[LDA] CdGaNO(010) slab (Pca2₁), film thickness 13.8 Å: calculated minimum direct band gap = 0.709 eV
[HSE06] Mg3Hf2TiN6 (C2/m), (100) surface, 13.2 Å film: calculated minimum direct band gap = 2.034 eV
[GLLB-SC] B₂PAs(110) slab (I4̄2d), film thickness 6.6 Å: calculated minimum direct band gap = 1.661 eV
[r2SCAN+rVV10] CaBi₂O₄ (R3̄m), nanosheet, thickness of 2 layers: calculated minimum direct band gap = 2.751 eV
[PBEsol] β-TaNO(100) slab, film thickness 14.7 Å: calculated minimum direct band gap = 1.608 eV; vs observed: bulk TaNO (P21/c): smallest direct gap = 2.67 eV (powder, optical)
[r2SCAN] Sr2MgBi2 (Cmc21), (110) surface, 4.7 Å film: calculated minimum direct band gap = 1.301 eV
[r2SCAN+D3(BJ)-ATM] Ra₂PdO₃(010) slab (Immm), film thickness 8.2 Å: calculated minimum direct band gap = 0.671 eV
[r2SCAN] BaZrO₃ (R3̄c): calculated minimum direct band gap = 3.755 eV; vs observed: BaZrO3 (cubic perovskite, Pm-3m): smallest direct gap = 4.89 eV (UV-visible transmittance)
[rev-vdW-DF2] Cd₂HgTe₃ (Cmc2₁) (remark: doubtful: the gap is so narrow that the bands may be crossed or inverted): calculated minimum direct band gap = 0.104 eV
[r2SCAN+D3(BJ)-ATM] Cu₂HfSe₃ (P2₁/m), nanosheet, layer number N = 1: calculated minimum direct band gap = 0.599 eV
[HISS] RbCdGeAs₂ (P1̄): calculated minimum direct band gap = 1.663 eV
[HISS] Pb₄SnSe₂Te₃(010) slab (Imm2), film thickness 12.6 Å (remark: doubtful: the k-points may have missed a band edge, or a crossing of bands): calculated minimum direct band gap = 1.512 eV
[HISS] Hf₃Ti₂Se₁₀ (C2/m): calculated minimum direct band gap = 1.041 eV
[HSE06] In₂SiS₃ (P1̄), nanosheet, thickness of 3 layers: calculated minimum direct band gap = 2.470 eV, hole effective mass (harmonic mean over directions) = 2.106 mₑ
[HSE06] RaCoN₃ (C2/m): calculated minimum direct band gap = 0.752 eV
[r2SCAN+rVV10] ZrSnS₄ (P2₁/m), nanosheet, thickness of 2 layers: calculated minimum direct band gap = 1.776 eV